DFT results

rock-salt scandium arsenide (Fm3̄m), -1% equibiaxial strain in (001) by DFT-PBEsol → ρ_calc 5.114 g/cm^3, mean NN distance 2.678 Å, d_min(As–first shell) 2.678 Å, d_max from As to its first coordination shell 2.713 Å, strain component in the direction normal to (001) 0.300 %
ZrHfO4 (I41/a) by DFT-PBEsol → ρ_calc 8.438 g/cm^3, mean NN distance 2.060 Å, a-axis lattice constant 5.048 Å, cell parameter along the c axis 10.31 Å, ⟨dNN⟩ (Hf site, 4-fold coordination) 2.056 Å
trigonal CaSn₂Sb₂ (P3̄m1) by DFT-PBEsol → ρ_calc 5.600 g/cm^3, mean NN distance 3.073 Å, a-axis lattice constant 5.251 Å, cell parameter along the c axis 6.469 Å, ⟨dNN⟩ (Sn site, 4-fold coordination) 3.042 Å
cubic Ca₃PbS₄ (Pm3̄m) by DFT-PBEsol → ρ_calc 4.049 g/cm^3, mean NN distance 2.859 Å, a-axis lattice constant 5.717 Å, average nearest-neighbor distance around Ca (CN = 6) 2.859 Å, average nearest-neighbor distance around Pb (CN = 6) 2.859 Å
cubic NbMo (Pm3̄m) by DFT-PBEsol → ρ_calc 9.625 g/cm^3, mean NN distance 2.766 Å, a-axis lattice constant 3.194 Å, ⟨dNN⟩ (Nb site, 8-fold coordination) 2.766 Å
tetragonal RbAgCl₂ (P4/mmm) by DFT-PBEsol → ρ_calc 4.055 g/cm^3, mean NN distance 2.986 Å, average nearest-neighbor distance around Rb (CN = 6) 3.002 Å, average nearest-neighbor distance around Ag (CN = 6) 3.002 Å
rock-salt BaS (Fm-3m), -1.6% biaxial strain in the (110) plane by DFT-PBEsol → ρ_calc 4.502 g/cm^3, mean NN distance 3.120 Å, d_min(S–first shell) 3.120 Å, d_max from S to its first coordination shell 3.165 Å, strain component in the direction normal to (110) 1.229 %; vs lab value: unstrained BaS (cubic, Fm-3m): density 4.25 g/cm³ (298 K)
Ti4FeRe3 (Im-3m) by DFT-PBEsol → ρ_calc 11.79 g/cm^3, mean NN distance 2.642 Å, a-axis lattice constant 6.101 Å, average nearest-neighbor distance around Re (CN = 8) 2.642 Å, average nearest-neighbor distance around Fe (CN = 8) 2.642 Å
tetragonal HfSiO (P4/nmm) by DFT-PBEsol → ρ_calc 9.696 g/cm^3, mean NN distance 2.207 Å, a-axis lattice constant 3.262 Å, cell parameter along the c axis 7.163 Å, ⟨dNN⟩ (O site, 5-fold coordination) 2.336 Å
Y3TlZn2 (P-3m1) by DFT-PBEsol → ρ_calc 7.119 g/cm^3, mean NN distance 3.024 Å, a-axis lattice constant 5.086 Å, cell parameter along the c axis 6.267 Å, average nearest-neighbor distance around Tl (CN = 8) 3.146 Å, average nearest-neighbor distance around Zn (CN = 8) 3.109 Å
alpha-tantalum hemicarbide (P3̄m1) by DFT-PBEsol → ρ_calc 15.21 g/cm^3, mean NN distance 2.178 Å, a-axis lattice constant 3.095 Å, cell parameter along the c axis 4.921 Å, ⟨dNN⟩ (Ta site, 3-fold coordination) 2.178 Å; vs lab value: density 15.1 g/cm³ (298 K), a = 3.1, c = 4.94 Å (CdI2 type (C6))
tetragonal CsSnP (P4/nmm) by DFT-r2SCAN → ρ_calc 3.751 g/cm^3, mean NN distance 2.733 Å, a-axis lattice constant 4.980 Å, cell parameter along the c axis 10.09 Å, ⟨dNN⟩ (Cs site, 6-fold coordination) 3.674 Å
orthorhombic Cd₂MgS₃ (Imm2) by DFT-PBEsol → ρ_calc 3.983 g/cm^3, mean NN distance 2.470 Å, a-axis lattice constant 4.089 Å, lattice parameter b 12.24 Å, cell parameter along the c axis 5.754 Å, ⟨dNN⟩ (Mg site, 4-fold coordination) 2.445 Å
B2 RuGa (Pm-3m), +2% biaxial strain in the (110) plane by DFT-PBEsol → ρ_calc 10.37 g/cm^3, mean NN distance 2.579 Å, d_min(Ga–first shell) 2.579 Å, d_max from Ga to its first coordination shell 2.641 Å, strain component in the direction normal to (110) -1.580 %
full-Heusler LuNi₂Sn by DFT-PBEsol → ρ_calc 10.86 g/cm^3, mean NN distance 2.733 Å, a-axis lattice constant 6.311 Å, ⟨dNN⟩ (Lu site, 8-fold coordination) 2.733 Å; vs lab value: a = 6.345 Å (diffraction)
cubic copper (Fm3̄m), -1.5% equibiaxial strain in (001) by DFT-PBEsol → ρ_calc 9.444 g/cm^3, mean NN distance 2.481 Å, d_min(Cu–first shell) 2.481 Å, d_max from Cu to its first coordination shell 2.524 Å, strain component in the direction normal to (001) 1.903 %; vs lab value: unstrained Cu (Fm-3m): density 8960 kg/m³ (at STP)